| formula | symmetry | system | theory | remark | volume [Å^3/atom] | lab value |
|---|---|---|---|---|---|---|
| LaIr5Al2 | I4/mmm | - | HSE06 | - | 15 | - |
| ordered AlP0.4As0.6 | I-4m2 | P = 3 GPa | r2SCAN+D4 | - | 21 | - |
| InBiO4 | Cmmm | (001) plane strained biaxially by -1.5% | LDA | - | 13 | - |
| Ag2GaBS4 | I-4 | - | HSE06 | - | 19 | - |
| InO | I4/mmm | at 4 GPa | WC | - | 17 | - |
| Hf5BN4 | I4/m | - | HSE06 | - | 12 | - |
| In4PAs2Sb | I-4 | - | PBEsol | - | 29 | - |
| YAl | Cmcm | - | HSE03 | doubtful: it relaxed to a cell whose proportions differ from the given one's by over 8% | 25 | - |
| Mg2Zn3SSe4 | R3m | - | r2SCAN | - | 23 | - |
| GaInAl2O6 | P-3m1 | - | HISS | - | 10 | - |
| Zr2RuZn2 | I4/mmm | - | BEEF-vdW | - | 18 | - |
| Sr3MgIn2 | P4/mmm | - | r2SCAN+D4 | - | 34 | - |
| Li2SiTeO6 | R3 | - | vdW-DF3-opt1 | - | 10 | - |
| RuCoAl | Cmcm | - | PBEsol | - | 13 | - |
| Ca6S5Se | C2/m | - | r2SCAN+D3(BJ)-ATM | - | 23 | - |
| HfPtPd2 | P4/mmm | - | r2SCAN+rVV10 | - | 16 | - |
| AuIn2 | Fm-3m | uniaxially strained by +0.75% along [110] | PBEsol | - | 23 | unstrained AuIn2 (Fm-3m): volume 22.91 Å³/atom (diffraction) |
| NiCoS2 | P-4m2 | uniaxially strained by +1% along [100] | rVV10 | - | 17 | - |
| RbNa2H3 | Immm | - | r2SCAN+D3(BJ) | - | 18 | - |
| ordered Mg0.75Cd0.25Te | P-43m | P = 1 GPa | PET-OMat-S (machine-learned potential) | - | 34 | - |
| InGa3P2Sb2 | P-4m2 | - | LDA | - | 25 | - |
| K3AgO2 | Ibam | - | SevenNet-l3i5 (machine-learned potential) | - | 21 | K3AgO2 (P212121): volume 21.24 Å³/atom (diffraction) |
| K2TiF4Cl2 | C2/m | - | SevenNet-0+D3(BJ) (machine-learned potential) | - | 19 | - |
| La2AgCuSi2 | P-6m2 | - | WC | - | 22 | - |
| CsMgN3O6 | R3 | - | r2SCAN+D4 | - | 13 | - |
| YHBrI | R3m | - | r2SCAN+D3(BJ) | - | 24 | - |
| Ga6AlP3Bi4 | R3m | - | PET-OMAD-S (machine-learned potential) | - | 26 | - |
| ScGaCu2O4 | P-3m1 | superlattice period 1 + 1 | PET-MAD-S 1.6 (machine-learned potential) | - | 12 | - |
| Ru2AuAl3 | Cmmm | - | PBEsol | - | 14 | - |
| CdSnZn2Te4 | C2/m | (010) plane strained biaxially by +1% | PBEsol | - | 26 | - |
| VO4 | C2/c | - | r2SCAN+D3(BJ) | - | 12 | - |
| Ca2Mg3Ga | R-3m | - | HSE03 | - | 26 | - |